ZnO (space group F-43m), +2.4% uniaxial strain along [001] by QSGW => theoretical bandgap energy 3.80 eV; vs expt.: unstrained ZnO (zinc blende, F-43m): band gap = 3.27 eV
Pb₇S₂Se₂Te₃ (space group R3̄m) by DFT (PBEsol) => theoretical bandgap energy 0.34 eV
Sn₂V₂CGe₃ (space group Pmm2), on the lattice of Sn2Si2CGe3 by AM05 => theoretical bandgap energy 0.00 eV
Mg₂ZnO₃ (space group Immm), +1.2% shear strain between [010] and [100] by HSE06 hybrid DFT => theoretical bandgap energy 4.73 eV
Ta2TiNi (space group P4mm) by HSE06 hybrid DFT => theoretical bandgap energy 0.00 eV
MgCdS2 (space group I41/amd) by HSE06 hybrid DFT => theoretical bandgap energy 1.84 eV
CsTlTaSI₅ (space group Imm2) by r2SCAN meta-GGA => theoretical bandgap energy 1.16 eV
AgCuHfSe3 (space group Cmcm), on the lattice of InCuHfSe3 by optB88-vdW => theoretical bandgap energy 0.20 eV
In₂ScGaN₄ (space group R3m), on the lattice of Y2ScGaN4 by HSE06 hybrid DFT => theoretical bandgap energy 1.74 eV
B₄PAsSb₂ (space group Pmm2) by HISS => theoretical bandgap energy 1.17 eV
MnTiF₆ (manganese fluorotitanate) (space group R3̄), on the lattice of MnNiF6 by r2SCAN meta-GGA => theoretical bandgap energy 1.57 eV
PO₂ (space group C2) by DSH => theoretical bandgap energy 6.59 eV
ordered HfS₀.₅Se₁.₅ (space group P1̄) by HSE06 hybrid DFT => theoretical bandgap energy 1.18 eV; vs expt.: HfS0.5Se1.5 (alloy, P-3m1): band gap = 1.35 eV (300 K, optical absorption edge)
La2Hf2O7 (space group C2/m), on the lattice of La2Ti2O7 by GW (G₀W₀@r2SCAN) => theoretical bandgap energy 5.28 eV; vs expt.: La2Hf2O7 (pyrochlore, Fd-3m): optical gap = 5.55 eV (film, indirect, annealed at 950 C, transmittance Tauc plot)
IrIn₂ (space group C2/m) by r2SCAN+SOC => theoretical bandgap energy 0.00 eV
RbLiWO₄ (space group I4̄) by rSCAN => theoretical bandgap energy 5.38 eV